Calculated properties

rutile stannic oxide(001) surface (8.0 Å thick layer) was studied in PBE0@PBE, where its electron affinity χ equals 5.30 eV. In experiments on SnO2 (P42/mnm), the electron affinity is 4.45 eV.
The point defect Ta_{Mo} (next to 3 S and 3 Te) in ordered MoS0.5Se0.5Te (P3m1, no. 156) (on 1 of 8 sublattice sites) was studied in DFT (LDA), where its theoretical widest band gap in the vicinity of the Fermi level equals 0.238 eV and its theoretical occupied-unoccupied gap equals 0.000 eV.
Within DFT-PBE, Ge2BiSbTe5 (Cm, no. 8) is found to have a formation energy from the elements of -0.09 eV per atom.
CaSnSiO5 (C2/c, no. 15) was studied in DFT-PBEsol, where its volume per atom equals 12.3 Å³/atom. Experimentally, it has a volume of 12.16 Å³/atom (diffraction).
The (010) surface plane of lautite (CuAsS) (Pnma, no. 62) (3.8 Å thick layer) was studied in DFT (LDA) (remark: doubtful: it includes the strain energy of another functional's geometry), where its surface energy γ equals 0.57 J m⁻².
Within PBE+D3(BJ), an ultrathin sheet of ordered InSe0.5S0.5 (P3m1, no. 156) (4 ML) is found to have a harmonic average of the effective mass of holes over crystal directions of 2.097 m_0.
Within PW91, alpha-elemental tin(001) surface (Fd-3m, no. 227) (H-terminated 11.4 Å slab) is found to have a γ (relative to bulk and molecular H2) of 0.505 J m⁻².
Within revTPSS, an ultrathin sheet of gold monobromide (P42/ncm, no. 138) (4 ML) is found to have a m_e* of 0.66 m_0.
The neutral point defect V_{B} in RuB2-type osmium diboride (24-atom supercell, B-rich conditions) was studied in DFT-PBE, where its energy of formation equals 0.90 eV.
ordered In0.5Ga0.5N(11-20) surface (P3m1, no. 156) (10.0 Å thick layer) was studied in HSE06@PBE, where its theoretical E_g (direct) equals 1.746 eV. When In0.5Ga0.5N (alloy, wurtzite, P63mc) is measured, the band gap is 1.75 eV (film, 295 K, optical absorption).
Within DFT-PBE, NiCu2Al4 (R3m, no. 160) is found to have an a-axis length of 2.757 angstrom and a cell parameter along the c axis of 45.12 angstrom.
Within MACE-MPA-0 (machine-learned potential), the point defect B_{Si} in ordered Ge1.5Si1.5N4 (P-6, no. 174) (on 1 of 6 sublattice sites) is found to have an energy of substitution of 2.17 eV.
ordered Ta0.5Nb0.5C (P4/mmm, no. 123) was studied in DFT-PBEsol, where its stiffness matrix element C13 equals 106.7 GPa, its stiffness matrix element C33 equals 810.5 GPa and its stiffness matrix element C44 equals 192.6 GPa.
Within DFT-PBEsol, a neutral Ag vacancy in Ag3Pd (Pm-3m) (32-atom cell) is found to have a D(E) averaged from about 0.4 eV below to about 0.4 eV above E_F of 0.294 states/eV per atom.
The (110) surface of Ba2YNbO6 (Fm-3m) (11.9 Å film) was studied in HSE06@PBE, where its ionization potential equals 6.39 eV.
Na3SbSeS3 (R3m, no. 160) was studied in DFT-r2SCAN, where its static relative permittivity equals 13.4.
Sb substituting for S (site 1 of 7) in NbW3S7Se (P3m1) (1 in 21) was studied in rev-vdW-DF2 (remark: doubtful: the average over energy may be far from the value at the Fermi level itself, and can even change the other way), where its D(E) averaged from about 0.4 eV below to about 0.4 eV above E_F equals 0.196 states/eV per atom.
Within DFT-PBEsol, ordered CuIn0.5Al0.5O2 (P-3m1, no. 164) is found to have a lowest q = 0 optical phonon frequency ν_opt (minus sign if imaginary) of 45.47 1/cm.
Within Tersoff (force field), zinc(II) oxide(10-10) surface (8.5 Å thick layer) is found to have a surface energy γ of 0.59 J m⁻².
The point defect Sn_{Ga} (next to 4 Sb) in Ga3AsSb2 (P3m1, no. 156) (on 1 of 12 sublattice sites) was studied in revPBE+SOC, where its D(E) averaged from about 0.4 eV below to about 0.4 eV above E_F equals 0.131 states/eV per atom.
W2MoSi6(001) surface (C222, no. 21) (13.2 Å thick layer) was studied in MACE-MPA-0 (machine-learned potential), where its surface energy γ equals 1.79 J m⁻².
PtPdSi2 (Pmn21, no. 31) was studied in DFT-PBE, where its D(E) averaged from about 0.4 eV below to about 0.4 eV above E_F equals 0.275 states/eV per atom.
Within DFT-r2SCAN, the neutral point defect In_{i} in InC (Fm-3m, no. 225) (32-atom supercell, In-rich conditions) is found to have an energy of formation of 3.46 eV.
Within SevenNet-l3i5 (machine-learned potential), the point defect Br_{S} in pyrite-type CdS2 (Pa-3, no. 205) (on 1 of 16 sublattice sites) is found to have an energy of substitution of 0.07 eV.